First-principles data

Q: What does MS0 give for C4H12Br4CuN2 (C2/c) (at 6 GPa)?
A: The magnetization M is 0.04 μ_B/atom.

Task: estimate the r2SCAN+rVV10 result for TiCr2S6 (C2/m) (-1.5% [010] uniaxial strain).
Answer: magnetization M 0.49 μ_B/atom

Task: estimate the PET-OMat-S (machine-learned potential) result for BaPt2P (I41/amd) (+4.5% biaxial strain in the (110) plane).
Answer: strain energy E_s 29.17 meV per atom and direction-averaged in-plane stress σ_ip (positive for tension) 3.985 GPa

Task: estimate the HSE06 hybrid DFT result for Mg2ZrRh4Ge (P4/mmm).
Answer: incompressibility 175 GPa

Task: estimate the SevenNet-l3i5 (machine-learned potential) result for Sr2LaTaO6 (R-3).
Answer: lowest optical phonon frequency at Γ (imaginary shown as negative) 67.56 cm^-1

Q: What does GLLB-SC give for SiSn (P3m1) (-2.25% (0001) biaxial strain)?
A: The hole effective mass (harmonic mean over directions) is 0.153 m_e.

Q: What does DFT (PBEsol) give for ScNi5 (P6/mmm)?
A: The electronic DOS in a window of about ±0.2 eV centered on the Fermi energy is 1.052 states/eV per atom, the spin polarisation in the vicinity of the Fermi level is -16.88 % and the maximum spin magnetic moment on a single atom is 0.311 μB.

Task: estimate the revM06 result for MgCd3Zn2S6 (P3m1) (under biaxial strain of -3% in the (11-20) plane, other dimensions fixed).
Answer: calculated energy band gap 4.08 eV

Q: What does r2SCAN meta-GGA give for Li3CuF6 (R3) (on the lattice of Li3AgF6)?
A: The maximum spin magnetic moment on a single atom is 1.150 μB.

Task: estimate the r2SCAN meta-GGA result for SrIrNi (Imma) (-0.8% [100] uniaxial strain).
Answer: volume 17.8 A^3/atom

Task: estimate the rev-vdW-DF2 result for PdHF6 (C2/m) (-1.5% (001) biaxial strain) (remark: doubtful: the average over energy may be far from the value at the Fermi level itself, and can even change the other way).
Answer: electronic DOS in a window of about ±0.2 eV centered on the Fermi energy 0.774 states/eV per atom

Task: estimate the HSE06 hybrid DFT result for BaLaAlS4 (P21/m).
Answer: calculated energy band gap 2.71 eV

Q: What does r2SCAN meta-GGA give for Pb4CdS2Se3 (R3m) (at 8 GPa)?
A: The volume is 24.1 A^3/atom.

Task: estimate the PET-OMat-S (machine-learned potential) result for TaSnPtS6 (P3m1) (remark: doubtful: it includes the strain energy of another functional's geometry).
Answer: ΔE_f -0.56 eV per atom

Q: What does HSE03 give for SbF3 (P63/mmc)?
A: The conduction-band effective mass is 4.97 m_e.

Task: estimate the PET-MAD-S 1.6 (machine-learned potential) result for BeCdHgTe3 (Cm).
Answer: incompressibility 43 GPa

Task: estimate the PBEsol+DMFT result for VSnTeS2Se (Cm) (in the unit cell of NbSnTeS2Se).
Answer: largest long-lived d-shell local moment in the paramagnetic state 1.135 μB, largest instantaneous d-shell magnetic moment 2.066 μB and quasiparticle mass enhancement 2.044

Task: estimate the MS-PBEl result for Mn2CuIn (F-43m).
Answer: electronic DOS in a window of about ±0.2 eV centered on the Fermi energy 0.498 states/eV per atom, average v_F 4.174 10⁵ m/s, spin polarisation in the vicinity of the Fermi level -10.01 % and maximum spin magnetic moment on a single atom 3.689 μB

Experimentally, In2Ga3N5 (alloy, P63mc) has a band gap of 2.05 eV (film, optical transmission).
Q: What does DFT (PBEsol) give for In2Ga3N5 (R3m)?
A: The calculated energy band gap is 0.17 eV.

Q: What does SOGGA give for In6BAsP2Sb4 (Cm)?
A: The calculated energy band gap is 0.00 eV.

Q: What does r2SCAN meta-GGA give for In3Ag2Co2Sb3 (P3m1) (-2.4% [1-100] uniaxial strain)?
A: The calculated energy band gap is 0.00 eV.

Q: What does TPSS give for SrCrFeP2 (I-4m2)?
A: The ΔE_f is -0.72 eV per atom.

Task: estimate the PET-OMat-S (machine-learned potential) result for PbGe2SeTe2 (Immm).
Answer: volume 28.2 A^3/atom

Task: estimate the DD-RSH-CAM result for Cs3Rb2AuSbAs (R3m).
Answer: calculated energy band gap 1.57 eV